Simulation summary

According to r²SCAN, Reuss's bound at 300 K, HfNb3C4 (No. 166) has a r2SCAN-calculated K_Reuss at 300 K of 285.5 GPa.
At the r²SCAN, Reuss's bound at 300 K level, orthorhombic MgGeN2 shows a r2SCAN-calculated K_Reuss at 300 K of 156.9 GPa.
At the r²SCAN, Reuss's bound at 300 K level, Mg2ZnN2 (No. 139) shows a r2SCAN-calculated K_Reuss at 300 K of 111.3 GPa.
According to r²SCAN, Reuss's bound at 300 K, ZnCr2O4 (No. 227) has a r2SCAN-calculated K_Reuss at 300 K of 193.6 GPa. As measured, it has a bulk modulus of 183.1 GPa (spinel).
According to r²SCAN, Reuss's bound at 300 K, sulvanite Cu3NbSe4 (P-43m) has a r2SCAN-calculated K_Reuss at 300 K of 36.4 GPa.
At the r²SCAN, Reuss's bound at 300 K level, spinel Y2MgTe4 shows a r2SCAN-calculated K_Reuss at 300 K of 42.0 GPa.
At the r²SCAN, Reuss's bound at 300 K level, epsilon-TaN (No. 189) shows a r2SCAN-calculated K_Reuss at 300 K of 317.4 GPa. When it is measured, the bulk modulus is 288 GPa (powder, synchrotron X-ray diffraction in a diamond anvil cell).
According to r²SCAN, Reuss's bound at 300 K, La2InTe (No. 63) has a r2SCAN-calculated K_Reuss at 300 K of 50.8 GPa.
At the r²SCAN, Reuss's bound at 300 K level, orthorhombic NiGe (Pnma) shows a r2SCAN-calculated K_Reuss at 300 K of 138.3 GPa.
According to r²SCAN, Reuss's bound at 300 K, Zr4TlC2 (Cmcm) has a r2SCAN-calculated K_Reuss at 300 K of 148.2 GPa.
At the r²SCAN, Reuss's bound at 300 K level, rock-salt TiN (No. 225) shows a r2SCAN-calculated K_Reuss at 300 K of 284.0 GPa. Measurements on TiN (Fm-3m) find a bulk modulus of 318 GPa (rock-salt).
According to r²SCAN, Reuss's bound at 300 K, Y5ZrN6 (No. 12) has a r2SCAN-calculated K_Reuss at 300 K of 177.4 GPa.
At the r²SCAN, Reuss's bound at 300 K level, AlSiP3 (Pnma) shows a r2SCAN-calculated K_Reuss at 300 K of 87.6 GPa.
According to r²SCAN, Reuss's bound at 300 K, Sc3Ir (No. 62) has a r2SCAN-calculated K_Reuss at 300 K of 79.7 GPa.
At the r²SCAN, Reuss's bound at 300 K level, ScNiBC (P4/nmm) shows a r2SCAN-calculated K_Reuss at 300 K of 178.7 GPa.
According to r²SCAN, Reuss's bound at 300 K, wolframite-type ScNbO4 (No. 13) has a r2SCAN-calculated K_Reuss at 300 K of 175.6 GPa.